First-principles data

orthorhombic hafnium pentatelluride (Cmcm, No. 63)
functional: SCAN+rVV10
calculated Eg: 0.00 eV
experiment: band gap = 0.03 eV (single crystal, 185 K, ARPES)